[AM05] KLa2MnO5 in Immm, orthorhombic, 120° spin-spiral state: density of states within about 0.4 eV of the Fermi level = 0.243 states/eV per atom, largest spin moment on one atom = 3.491 μB, energy relative to the parallel start = 93.07 meV per Mn atom
[AM05] INiO3Sr2 in P4/nmm, tetragonal: density of states within about 0.4 eV of the Fermi level = 0.560 states/eV per atom, spin polarisation near the Fermi level = 3.17 %, largest spin moment on one atom = 0.592 μB
[DFT-PBEsol] cobalt digermanide in Cmce, orthorhombic, (100) biaxial strain, ε = +3%: density of states within about 0.4 eV of the Fermi level = 0.496 states/eV per atom, energy relative to the unstrained cell = 19.25 meV/atom, mean in-plane stress, positive in tension = 7.119 GPa
[optB88-vdW] Ag2Sn2Te3 in P21/c: density of states within about 0.4 eV of the Fermi level = 0.263 states/eV per atom
[DFT-r2SCAN] Ag3AuCu16Hf4 in P-43m, cubic, pressurized to 3 GPa: density of states within about 0.4 eV of the Fermi level = 0.414 states/eV per atom
[DFT-r2SCAN] BCo2Fe in Pnma, orthorhombic: density of states within about 0.4 eV of the Fermi level = 0.686 states/eV per atom, spin polarisation near the Fermi level = -59.86 %, largest spin moment on one atom = 2.747 μB
[DFT (LDA)] Al2C4Ti3W3 in P3m1, trigonal, [0001] axis strained uniaxially by -1.6%: density of states within about 0.4 eV of the Fermi level = 0.363 states/eV per atom, energy relative to the unstrained cell = 3.076 meV/atom, uniaxial stress, positive in tension = -5.216 GPa
[DFT-PBEsol] InAl2NP2 in P3m1: density of states within about 0.4 eV of the Fermi level = 0.089 states/eV per atom
[DFT-HSE06] Co4FeS8V in R3m, rhombohedral: density of states within about 0.4 eV of the Fermi level = 0.345 states/eV per atom
[HISS] B3CNi8 in P422, tetragonal, under biaxial strain of +2.4% in the (110) plane, other dimensions fixed: density of states within about 0.4 eV of the Fermi level = 0.330 states/eV per atom, energy relative to the unstrained cell = 17.14 meV/atom, mean in-plane stress, positive in tension = 12.80 GPa
[vdW-DF3-opt1] Ti2Re2S7Te in Pm, on the lattice of W2Re2S7Te: density of states within about 0.4 eV of the Fermi level = 0.353 states/eV per atom
[DFT-PBEsol] AuCr2Ni in P4/mmm, tetragonal: density of states within about 0.4 eV of the Fermi level = 1.065 states/eV per atom, largest spin moment on one atom = 2.114 μB, orbital moment of the most magnetic element = -0.006 μB, shear modulus (Hill average) = 105.6 GPa, Young's modulus (Hill average) = 265.4 GPa, highest zone-centre vibration of the computed cell = 296.0 cm⁻¹
[DFT-r2SCAN] Bi8PdRh2Zn in Pmmm, orthorhombic: density of states within about 0.4 eV of the Fermi level = 0.387 states/eV per atom, energy relative to the I4/mmm order = 4.423 meV/atom
[DFT-PBEsol] Ga4Mn in Im-3m, cubic: density of states within about 0.4 eV of the Fermi level = 0.415 states/eV per atom, largest spin moment on one atom = 1.027 μB [lab value: ordered moment 0.8 μB (cubic PtHg4 type, for Mn, 1.5 K, neutron powder diffraction)]
[DFT-PBEsol] Co3PdPt2 in Amm2, orthorhombic, FM ordering: density of states within about 0.4 eV of the Fermi level = 1.016 states/eV per atom, spin polarisation near the Fermi level = -62.14 %, largest spin moment on one atom = 1.967 μB
[DFT-PBEsol] Pt4Si4TiZr2 in Immm, orthorhombic, [010] axis strained uniaxially by -2.4%: density of states within about 0.4 eV of the Fermi level = 0.388 states/eV per atom, energy relative to the unstrained cell = 7.005 meV/atom, uniaxial stress, positive in tension = -5.942 GPa